{"formula": "SiO2", "sg": "P6222", "xc": "DFT-PBE", "enthalpy of formation [eV/atom]": -2.8, "measured": "SiO2 (phase not stated): formation enthalpy -911 kJ/mol"}
{"formula": "TaCo2", "sg": "Fd-3m, #227", "case": "-0.5% biaxial strain in the (111) plane", "xc": "DFT (LDA)", "magnetic moment [μB per atom]": 0.1}
{"formula": "Al8Te3Se3S2", "sg": "Pm, #6", "xc": "PET-MAD-S 1.6+D3(BJ) (machine-learned potential)", "wavenumber of the lowest-lying optical phonon at the Brillouin zone centre (negative if imaginary) [cm-1]": 17.09}
{"formula": "Ta2WC3", "sg": "C2/m, #12", "case": "+0.5% biaxial strain in the (001) plane", "xc": "DFT-PBEsol", "calculated E_gap [eV]": 0.0}
{"formula": "Sn2SSe3", "sg": "P-3m1, #164", "case": "+1% biaxial strain in the (0001) plane, other dimensions held", "xc": "GLLB-SC", "CBM effective mass [m₀]": 0.40}
{"formula": "KRbCd2O3", "sg": "R-3m, #166", "xc": "HSEsol", "calculated minimum direct energy gap [eV]": 0.836}
{"formula": "HfZr2Ti3N6", "sg": "Cm", "case": "+3% biaxial strain in the (001) plane, other dimensions held", "xc": "optB88-vdW", "DOS near EF (about ±0.4 eV) [states/eV per atom]": 0.420}
{"formula": "lithium bromide (LiBr)", "sg": "I4/mmm, #139", "xc": "DFT (LDA)", "remark": "without LO-TO splitting", "highest phonon wavenumber at q = 0 (without LO–TO splitting) [cm-1]": 288, "measured": "LiBr (Fm-3m): highest zone-centre phonon 170 cm⁻¹ (film, far-infrared transmission)"}
{"formula": "FeCoMnNi", "sg": "Pmmm, #47", "xc": "DFT-PBEsol", "enthalpy of formation [eV/atom]": 0.0}
{"formula": "WMn3Co4P4", "sg": "Pm, #6", "case": "+1.5% biaxial strain in the (100) plane", "xc": "DFT-PBE", "magnetic moment [μB per atom]": 0.9}
{"formula": "Hf4CN3", "sg": "C2/m", "case": "+3% biaxial strain in the (001) plane", "xc": "DFT-PBE", "DOS near EF (about ±0.2 eV) [states/eV per atom]": 0.279, "mean in-plane stress (negative in compression) [GPa]": 14.70}
{"formula": "rock-salt SnTe", "sg": "Fm-3m", "xc": "WC", "volume [A^3/atom]": 31, "measured": "volume 31.45 Å³/atom (diffraction)"}
{"formula": "1H-CaAlSi", "sg": "P-6m2", "case": "+0.5% biaxial strain in the (0001) plane", "xc": "DFT-PBE", "DOS near EF (about ±0.2 eV) [states/eV per atom]": 0.349, "⟨vF⟩ [10⁵ m/s]": 6.503, "ΔE vs. the undeformed cell [meV per atom]": 0.613, "mean in-plane stress (negative in compression) [GPa]": 0.964}
{"formula": "ReW2O9", "sg": "P-3m1, #164", "case": "-3% uniaxial strain along [11-20], other dimensions held", "xc": "PET-OMat-S (machine-learned potential)", "ΔE vs. the undeformed cell [meV per atom]": 16.04, "σ_uniaxial (tensile > 0) [GPa]": -12.36}
{"formula": "NbW3", "sg": "P4/mmm", "xc": "DFT (r2SCAN)", "DOS near EF (about ±0.2 eV) [states/eV per atom]": 0.368, "⟨vF⟩ [10⁵ m/s]": 8.106}
{"formula": "InGaSe2", "sg": "R3m", "case": "+1.5% uniaxial strain along [1-100]", "xc": "r2SCAN+D3(BJ)", "volume [A^3/atom]": 27}
{"formula": "CoFe", "sg": "Cmmm, #65", "case": "+1% uniaxial strain along [001], other dimensions held", "xc": "MEAM (force field)", "ΔE vs. the undeformed cell [meV per atom]": 1.402, "σ_uniaxial (tensile > 0) [GPa]": 3.885}
{"formula": "InGaPSb", "sg": "R3m, #160", "case": "at 3 GPa", "xc": "DFT (r2SCAN)", "C33 [GPa]": 144.3, "C44 [GPa]": 26.88, "Poisson's ratio (Voigt–Reuss–Hill average)": 0.299, "longitudinal wave speed cL in a polycrystal [km/s]": 4.720, "polycrystalline transverse sound velocity [km/s]": 2.526, "Debye temperature from elastic constants [K]": 283.5}
{"formula": "K2CdZnAs2", "sg": "P-6m2, #187", "xc": "PET-MAD-S 1.6 (machine-learned potential)", "volume [A^3/atom]": 28}
{"formula": "ScNbMo2Fe2", "sg": "Imm2", "case": "-1% uniaxial strain along [010]", "xc": "TPSS", "calculated E_gap [eV]": 0.0}
{"formula": "AlB3N4", "sg": "Pmm2", "case": "at 2 GPa", "xc": "DFT (LDA)", "volume [A^3/atom]": 9}
{"formula": "Rb4AgFeF8", "sg": "C2/m, #12", "xc": "SevenNet-l3i5 (machine-learned potential)", "remark": "not the ground state", "B0 [GPa]": 27}
{"formula": "PbGe", "sg": "F-43m, #216", "xc": "DFT (r2SCAN)", "DOS near EF (about ±0.2 eV) [states/eV per atom]": 0.135}
{"formula": "barium calcium tungstate (Ba2CaWO6)", "sg": "Fm-3m, #225", "case": "-1.6% biaxial strain in the (001) plane", "xc": "DFT-PBEsol", "ΔE vs. the undeformed cell [meV per atom]": 7.317, "mean in-plane stress (negative in compression) [GPa]": -4.886}